Calculations on Bi2GeN (space group P63/mmc) with SCAN yield a density of states within about 0.2 eV of the Fermi level of 0.392 states/eV per atom.

With r2SCAN, we obtain for Rb2MgMnF6 (space group Fm-3m) (ferromagnetic (111) sheets with alternating magnetization) a density of 4.269 g/cm³ and a mean distance to the nearest neighbour of 2.202 Å.

Calculations on Mo6InSi (space group P4/mmm) with r2SCAN yield an energy of formation of 0.14 eV per atom.

Calculations on MgZnPI (space group Pmm2) with LDA (remark: doubtful: it includes the strain energy of another functional's geometry) yield an energy of formation of -0.60 eV per atom.

Calculations on ordered Al0.5In0.5N (space group P21/m) with r2SCAN+rVV10 yield a calculated band gap of 0.00 eV. As measured, Al0.5In0.5N (alloy, wurtzite, P63mc) has an optical gap of 2.56 eV (film, sputtered on sapphire, degenerate n-type 10^20-10^21 cm-3, Burstein-Moss shifted).

Calculations on SnS2 (space group Fd-3m) with PET-MAD-S 1.6+D3(BJ) (machine-learned potential) yield a volume of 23.1 Å³ per atom.

Calculations on ordered Zr0.5Ti0.5S0.5Se1.5 (space group Pm) with r2SCAN+rVV10 yield a density of 4.864 g/cm³, a mean distance to the nearest neighbour of 2.530 Å, a lattice constant a of 6.059 Å, a lattice constant b of 3.642 Å, a lattice constant c of 6.312 Å and a β of the conventional cell of 90.16 °.

With PBEsol+D3, we obtain for MgHg2Zn3Te6 (space group Pmm2) a mean electron mass of 0.06 electron masses.

With HSE06+D3, we obtain for C14H14N4O6 (space group P-1) (-2.4% axial strain in the [010] direction) a volume of 8.9 Å³ per atom. Experimentally, unstrained C14H14N4O6 (P-1) has a volume of 8.87 Å³/atom (100 K, diffraction).

Calculations on ordered ZnSe0.25Te0.5S0.25 (space group Cm) (-0.8% axial strain in the [001] direction) with PBEsol yield a mean electron mass of 0.11 electron masses.

With HSE06, we obtain for Pt6PbAl (space group P4/mmm) a density of states within about 0.2 eV of the Fermi level of 0.344 states/eV per atom.

Calculations on SrVF6 (space group R-3m) with PBEsol yield a volume of 12.6 Å³ per atom.

Calculations on Zn3PbTe4 (space group P-43m) with HSE06 yield an energy of formation of -0.43 eV per atom.

Calculations on Ag2Al (space group Cmcm) with HSE06 yield a calculated band gap of 0.00 eV.

With HSE06, we obtain for IrCoNi2Al4 (space group I4mm) an energy of formation of -0.73 eV per atom.

Calculations on Rb2CaSn2Se4 (space group C2/m) with SG4 yield a mean electron mass of 0.31 electron masses.